Simulation summary

| Compound | Space group | Functional | Remark | Result | experiment |
|---|---|---|---|---|---|
| Ti4Fe3Cu | Im-3m | r²SCAN | - | largest atomic moment 1.85 μB; magnetisation 0.04 T; size of the spin polarisation at Fermi level 27 % | - |
| Ni2(BO3)(BrO3) | R3 | r2SCAN+U | - | largest atomic moment 1.71 μB; magnetisation 0.00 T; lead of parallel spins over the best other order -16 meV per magnetic atom | - |
| orthorhombic Fe8K3F24 | Cmmm, no. 65 | r2SCAN+U+rVV10 | the magnetic order is undecided | largest atomic moment 4.06 μB; magnetisation 0.00 T; size of the spin polarisation at Fermi level 0.0 %; lead of parallel spins over the best other order -49 meV per magnetic atom | - |
| triclinic Ni3LiF12 | P1, no. 1 | r2SCAN+U | the magnetic order is undecided | largest atomic moment 0.99 μB; magnetisation 0.07 T; lead of parallel spins over the best other order 0.0 meV per magnetic atom | - |
| rhombohedral Ni6Co9Fe2Y2 | R-3m, no. 166 | r²SCAN | - | largest atomic moment 2.95 μB; magnetisation 1.15 T; size of the spin polarisation at Fermi level 60 %; lead of parallel spins over the best other order 127.7 meV per magnetic atom | - |
| tetragonal Co2AcSrO6 | I-4m2, no. 119 | r²SCAN | - | largest atomic moment 2.66 μB; magnetisation 0.51 T; lead of parallel spins over the best other order 2 meV per magnetic atom | - |
| Li2MnOSe | Imma | r²SCAN | - | largest atomic moment 3.78 μB; magnetisation 0.00 T; lead of parallel spins over the best other order -216 meV per magnetic atom | - |
| tetragonal PuNa4O5 | I4/m, no. 87 | r²SCAN | - | largest atomic moment 1.98 μB; magnetisation 0.18 T; lead of parallel spins over the best other order 4.3 meV per magnetic atom | - |
| tetragonal Mn2BaP2 | I4/mmm, no. 139 | r2SCAN+rVV10 | - | largest atomic moment 3.66 μB; magnetisation 0.00 T; lead of parallel spins over the best other order -504 meV per magnetic atom | ordered moment 4.2 μB (ThCr2Si2-type tetragonal, powder, for Mn, neutron diffraction) |
| orthorhombic MnSrF4 | Cmc21, no. 36 | PBE | - | largest atomic moment 4.09 μB; magnetisation 0.00 T; lead of parallel spins over the best other order -43 meV per magnetic atom | - |
| BeMn2O4 | Pnma | HSE06 | - | largest atomic moment 3.42 μB; magnetisation 0.70 T; lead of parallel spins over the best other order -43 meV per magnetic atom | - |
| Na2CrMoN4 | I-4 | r2SCAN+rVV10 | - | largest atomic moment 1.35 μB; magnetisation 0.00 T; lead of parallel spins over the best other order -2 meV per magnetic atom | - |
| orthorhombic FeAgCl3 | Cmcm, no. 63 | r²SCAN | - | largest atomic moment 3.52 μB; magnetisation 0.00 T; lead of parallel spins over the best other order -29 meV per magnetic atom | - |
| triclinic TiFeF8 | P-1, no. 2 | r2SCAN+U+rVV10 | - | largest atomic moment 3.20 μB; magnetisation 0.00 T; lead of parallel spins over the best other order -1 meV per magnetic atom | - |
| orthorhombic CoF2·2H2O | Imm2, no. 44 | r2SCAN+U+rVV10 | - | largest atomic moment 2.61 μB; magnetisation 0.00 T; lead of parallel spins over the best other order -29 meV per magnetic atom | - |
| YMn4Sn2 | P42/mnm | r²SCAN | - | largest atomic moment 3.92 μB; magnetisation 0.00 T; size of the spin polarisation at Fermi level 0.0 %; lead of parallel spins over the best other order -103 meV per magnetic atom | - |
| monoclinic TcPdBr6 | C2/m, no. 12 | r2SCAN+rVV10 | - | largest atomic moment 2.11 μB; magnetisation 0.00 T; lead of parallel spins over the best other order -39.1 meV per magnetic atom | - |
| tetragonal VLaSrO4 | I4mm, no. 107 | r²SCAN | - | largest atomic moment 1.36 μB; magnetisation 0.00 T; size of the spin polarisation at Fermi level 0.0 % | - |
| MnTiBr5 | C2221 | r2SCAN+U+rVV10 | - | largest atomic moment 4.52 μB; magnetisation 0.00 T; lead of parallel spins over the best other order -8 meV per magnetic atom | - |
| tetragonal NiCoFeP | I-4, no. 82 | r²SCAN | - | largest atomic moment 2.76 μB; magnetisation 1.02 T; size of the spin polarisation at Fermi level 23 %; lead of parallel spins over the best other order 29 meV per magnetic atom | - |
| orthorhombic Mn2TmGe | Cmcm, no. 63 | r²SCAN | 4f moments left out | largest atomic moment 3.75 μB; magnetisation 0.00 T; size of the spin polarisation at Fermi level 0.0 % | - |
| Mg2CrRuO6 | R3 | r²SCAN | - | largest atomic moment 2.28 μB; magnetisation 0.00 T; lead of parallel spins over the best other order -89 meV per magnetic atom | - |
| tetragonal Fe2Sr2O5 | P4/mmm, no. 123 | r2SCAN+U | - | largest atomic moment 3.71 μB; magnetisation 0.00 T; lead of parallel spins over the best other order -316 meV per magnetic atom | Fe2Sr2O5 (Pnma): ordered moment 4.5 μB (for Fe, 77 K) |
| trigonal Ni12H | P-3m1, no. 164 | r²SCAN | - | largest atomic moment 0.85 μB; magnetisation 0.77 T; size of the spin polarisation at Fermi level 77 %; lead of parallel spins over the best other order 27 meV per magnetic atom | - |
| In2CrAsTe3 | R3m | r²SCAN | the magnetic order is undecided | largest atomic moment 3.32 μB; magnetisation 0.00 T; lead of parallel spins over the best other order 0.0 meV per magnetic atom | - |
| cubic Sm3SrC | Pm-3m, no. 221 | r²SCAN | 4f moments left out; the magnetic order is undecided | largest atomic moment 0.05 μB; magnetisation 0.04 T; size of the spin polarisation at Fermi level 23 % | - |
| orthorhombic MoFeF6 | Imma, no. 74 | r2SCAN+U | the magnetic order is undecided | largest atomic moment 4.09 μB; magnetisation 0.15 T; lead of parallel spins over the best other order -56 meV per magnetic atom | - |
| monoclinic Cu2O6S | C2/c, no. 15 | r²SCAN | - | largest atomic moment 0.69 μB; magnetisation 0.20 T; size of the spin polarisation at Fermi level 94 %; lead of parallel spins over the best other order 8.2 meV per magnetic atom | - |
| tetragonal CrNiLiF6 | P42nm, no. 102 | PBE | - | largest atomic moment 2.35 μB; magnetisation 0.12 T; lead of parallel spins over the best other order -25.2 meV per magnetic atom | - |
| LiZnCrF6 | P312 | r2SCAN+U | - | largest atomic moment 2.42 μB; magnetisation 0.35 T; lead of parallel spins over the best other order 0.0 meV per magnetic atom | - |
| Co2MnS6 | P21/c | PBE | - | largest atomic moment 0.55 μB; magnetisation 0.09 T; size of the spin polarisation at Fermi level 93 % | - |
| rhombohedral CoCsF3 | R-3m, no. 166 | r²SCAN | - | largest atomic moment 2.62 μB; magnetisation 0.00 T; lead of parallel spins over the best other order -15 meV per magnetic atom | - |